tetragonal yttrium oxychloride [P4/nmm, No. 129], (100) surface, 7.8 Å film; DFT-PBE; surface energy per unit area 0.63 J m-2
TiSi2 (titanium disilicide) [C2/c, No. 15], substitutional germanium on the silicon site (12-fold site), 1 in 20; DFT-PBEsol; lattice parameter a 3.526 Å; cell parameter along the b axis 13.40 Å; cell parameter along the c axis 3.568 Å; average nearest-neighbor distance at the 12-coordinate dopant site 2.773 Å; change in cell volume per atom 0.606 %
In3GaS4 [P3m1, No. 156], substitutional chlorine on the sulfur site (site 1 of 4), 6.25% Cl; r2SCAN+rVV10; theoretical widest DOS gap near the Fermi level EF 1.163 eV; theoretical gap between the highest occupied and lowest unoccupied levels 0.000 eV
α-quartz GeO2 [P3221], (0001) surface, 9.4 Å film; HSE06@PBE; theoretical energy gap 4.90 eV [measured: bulk GeO2 (hexagonal, quartz type, P3121): band gap = 6.6 eV]
Al3InP2Sb2 [Fmm2, No. 42]; DFT-PBEsol; V/N 25.7 Å3/atom
Ga5AlN6 [P31m, No. 157], (10-10) surface, 14.3 Å film; HSE06@PBE; theoretical smallest direct gap 3.410 eV
Na2FeO4 (sodium ferrate) [Cmcm, No. 63], neutral oxygen monovacancy (4-fold site), 28-atom cell, from the pure elements; DFT-r2SCAN (remark: doubtful: it includes the strain energy of another functional's geometry); formation enthalpy 1.53 eV
FeSi-type ruthenium monosilicide, (001) surface, 4.7 Å film; SCAN; work function 4.60 eV
ScYO3 [R32, No. 155]; DFT-PBEsol; V/N 12.9 Å3/atom
Li4Mg2AuGa [R3m, No. 160], (11-20) surface, 11.5 Å film; DFT-PBE (remark: doubtful); density of states within about 0.2 eV of the Fermi energy 0.380 states/eV per atom
Li2AgPb [F-43m]; DFT-PBEsol; V/N 18.2 Å3/atom [measured: volume = 18.61 Å³/atom (diffraction)]
HfSnS2Se2 [P3m1, No. 156], substitutional bismuth on the tin site, 1 in 4; DFT-HSE06; theoretical gap between the highest occupied and lowest unoccupied levels 0.000 eV